Calculated properties

NbNaO$_{3}$ (space group R3m)
functional: DFT (PBE)
mean atomic volume: 12.8 Å³/atom
lab value: NbNaO3 (Pbcm): volume = 11.88 Å³/atom (diffraction)